Simulation summary

| Compound | Space group | Case | Theory | Remark | Result | expt. |
|---|---|---|---|---|---|---|
| Pt2Pd3Ge2V3 | P3m1, No. 156 | - | optB86b-vdW | - | average DOS within approximately ±0.2 eV of the Fermi level 1.133 states/eV per atom; spin polarization near the Fermi level 18.34 %; maximum site-projected spin moment 1.350 μ_B | - |
| WSiC2 | P63mc, No. 186 | - | PBE | - | average DOS within approximately ±0.2 eV of the Fermi level 0.473 states/eV per atom | - |
| Fe2CoPd | P4/mmm | +1.5% shear strain between [100] and [001] | WC | - | average DOS within approximately ±0.2 eV of the Fermi level 0.967 states/eV per atom; avg. Fermi velocity v_F 3.583 10⁵ m/s; spin polarization near the Fermi level -62.04 %; maximum site-projected spin moment 2.735 μ_B | - |
| silver bismuth diselenide | P4/mmm, No. 123 | - | PBE | - | average DOS within approximately ±0.2 eV of the Fermi level 0.274 states/eV per atom | - |
| Zr2WHfSe8 | - | 2D sheet | rSCAN | doubtful: the average over energy may be far from the value at the Fermi level itself, and can even change the other way | average DOS within approximately ±0.2 eV of the Fermi level 0.520 states/eV per atom | - |
| CsCl-type ruthenium monosilicide | Pm-3m, No. 221 | (001) in-plane biaxial strain of +2%, no out-of-plane cell relaxation | RPBE | doubtful | average DOS within approximately ±0.2 eV of the Fermi level 0.147 states/eV per atom | - |
| gallium monoselenide | F-43m, No. 216 | - | r²SCAN | - | average DOS within approximately ±0.2 eV of the Fermi level 0.733 states/eV per atom; avg. Fermi velocity v_F 4.223 10⁵ m/s | - |
| PbHgTe2 | R-3m, No. 166 | at 2 gigapascals | optB88-vdW | - | average DOS within approximately ±0.2 eV of the Fermi level 0.362 states/eV per atom; avg. Fermi velocity v_F 6.714 10⁵ m/s | - |
| Pt2GeSi | Pmn21 | +3.6% shear strain between [001] and [100] | PBEsol | - | average DOS within approximately ±0.2 eV of the Fermi level 0.242 states/eV per atom; energy relative to the unstrained structure 5.569 meV atom⁻¹; σ_shear 3.157 GPa | - |
| Ta4CrC5 | R-3m, No. 166 | under biaxial strain of -1% in the (10-10) plane | PBEsol | - | average DOS within approximately ±0.2 eV of the Fermi level 0.363 states/eV per atom; spin polarization near the Fermi level 15.72 %; maximum site-projected spin moment 1.676 μ_B; energy relative to the unstrained structure 4.379 meV atom⁻¹; average in-plane normal stress (+ tensile, − compressive) -6.660 GPa | - |
| Nb2Ru3Co3 | P-4m2 | +1% uniaxial strain along [100] | RPBE | - | average DOS within approximately ±0.2 eV of the Fermi level 1.072 states/eV per atom | - |
| CSi3 | R3m, No. 160 | - | PBE | - | average DOS within approximately ±0.2 eV of the Fermi level 0.177 states/eV per atom; avg. Fermi velocity v_F 6.564 10⁵ m/s | - |
| Al2Cu | I4/mmm, No. 139 | - | r²SCAN | - | average DOS within approximately ±0.2 eV of the Fermi level 0.350 states/eV per atom | - |
| NiAs-type manganese monoantimonide | P63/mmc, No. 194 | - | PBEsol | - | average DOS within approximately ±0.2 eV of the Fermi level 0.739 states/eV per atom; spin polarization near the Fermi level -25.14 %; maximum site-projected spin moment 2.900 μ_B | ordered moment 3.3 μB (powder, for Mn, 293 K, form factor extrapolated to H = 0, neutron diffraction) |
| Co | Fm-3m | +0.5% biaxial strain in the (110) plane | PBEsol | - | average DOS within approximately ±0.2 eV of the Fermi level 1.174 states/eV per atom; avg. Fermi velocity v_F 3.746 10⁵ m/s; spin polarization near the Fermi level -73.45 %; maximum site-projected spin moment 1.742 μ_B | Co (cubic close-packed (fcc), nanocrystalline, Fm-3m): ordered moment 1.8 μB (film, 21.6 nm, for Co, 300 K, SQUID magnetometry) |
| LiAuCuTl | F-43m, No. 216 | at the lattice parameters of LiAuCuAl | PBEsol | - | average DOS within approximately ±0.2 eV of the Fermi level 0.231 states/eV per atom; avg. Fermi velocity v_F 13.08 10⁵ m/s | - |
| Ni6MgAlC2 | P4/mmm, No. 123 | under biaxial strain of +1.5% in the (001) plane | PBE | - | average DOS within approximately ±0.2 eV of the Fermi level 0.560 states/eV per atom; energy relative to the unstrained structure 5.501 meV atom⁻¹; average in-plane normal stress (+ tensile, − compressive) 5.150 GPa | - |
| rock salt hafnium(III) nitride | - | - | MS2 | - | average DOS within approximately ±0.2 eV of the Fermi level 0.298 states/eV per atom; avg. Fermi velocity v_F 11.07 10⁵ m/s; Hill shear modulus 165.9 GPa; polycrystalline Young's modulus (Hill) 419.1 GPa; c11 648.2 GPa; c12 118.0 GPa | shear modulus 202 GPa (cubic), Young's modulus 411 GPa (rock salt), C11 679 GPa (rock salt), C12 119 GPa (295 K, neutron scattering) |
| TiHfCN | P4/mmm, No. 123 | - | WC | - | average DOS within approximately ±0.2 eV of the Fermi level 0.311 states/eV per atom; avg. Fermi velocity v_F 6.437 10⁵ m/s | - |
| ReMoO6 | Pmm2, No. 25 | -4.5% [010] uniaxial strain, lateral dimensions fixed | PBEsol | - | average DOS within approximately ±0.2 eV of the Fermi level 0.153 states/eV per atom; axial stress under uniaxial loading (tensile positive) -23.91 GPa | - |
| AlMoRhCo | Pmmm, No. 47 | at 7.5 gigapascals | PBE | - | average DOS within approximately ±0.2 eV of the Fermi level 1.255 states/eV per atom; avg. Fermi velocity v_F 2.738 10⁵ m/s; spin polarization near the Fermi level 6.36 %; maximum site-projected spin moment 0.392 μ_B | - |
| TaWSe4 | P2/m, No. 10 | - | r²SCAN+rVV10 | - | average DOS within approximately ±0.2 eV of the Fermi level 0.482 states/eV per atom | - |
| MgPt3N3F3 | Pm, No. 6 | - | PBE | - | average DOS within approximately ±0.2 eV of the Fermi level 0.334 states/eV per atom | - |
| Mn2RuCo | Pmmm | on the lattice of Mn2FeCo | LDA | - | average DOS within approximately ±0.2 eV of the Fermi level 1.861 states/eV per atom; avg. Fermi velocity v_F 2.431 10⁵ m/s; spin polarization near the Fermi level 1.22 %; maximum site-projected spin moment 1.005 μ_B | - |
| Mn2PdZn | P4/mmm, No. 123 | at the lattice parameters of Mn2AuZn | revTPSS | - | average DOS within approximately ±0.2 eV of the Fermi level 0.539 states/eV per atom; avg. Fermi velocity v_F 5.617 10⁵ m/s; spin polarization near the Fermi level -35.87 %; maximum site-projected spin moment 3.816 μ_B | - |
| Zr2CN | P4/mmm, No. 123 | at the lattice parameters of Nb2CN | PBE | - | average DOS within approximately ±0.2 eV of the Fermi level 0.227 states/eV per atom | - |
| Ni2MnGa | I4/mmm | - | PBEsol | - | average DOS within approximately ±0.2 eV of the Fermi level 0.451 states/eV per atom; avg. Fermi velocity v_F 4.438 10⁵ m/s; spin polarization near the Fermi level 7.19 %; maximum site-projected spin moment 3.117 μ_B | Ni2MnGa (L2_1, Fm-3m): ordered moment 3.86 μB (for Mn) |
| PtNi3Si4 | R3, No. 146 | - | PBEsol | - | average DOS within approximately ±0.2 eV of the Fermi level 0.388 states/eV per atom | - |
| SnSbCl | P3m1, No. 156 | at 6 gigapascals | rVV10 | doubtful | average DOS within approximately ±0.2 eV of the Fermi level 0.320 states/eV per atom | - |
| CoAu2Cu | C2/m, No. 12 | shear strain of +6.75% between the [100] and [010] directions | PBEsol | - | average DOS within approximately ±0.2 eV of the Fermi level 1.016 states/eV per atom; avg. Fermi velocity v_F 2.620 10⁵ m/s; spin polarization near the Fermi level -72.49 %; maximum site-projected spin moment 1.724 μ_B; energy relative to the unstrained structure 9.490 meV atom⁻¹; σ_shear 3.104 GPa | - |
| AlB2-type scandium diboride | - | - | LDA | - | average DOS within approximately ±0.2 eV of the Fermi level 0.304 states/eV per atom; avg. Fermi velocity v_F 6.067 10⁵ m/s | - |
| KScCo2O6 | P4/mmm, No. 123 | - | PBEsol | - | average DOS within approximately ±0.2 eV of the Fermi level 0.486 states/eV per atom; spin polarization near the Fermi level -18.38 %; maximum site-projected spin moment 0.954 μ_B | - |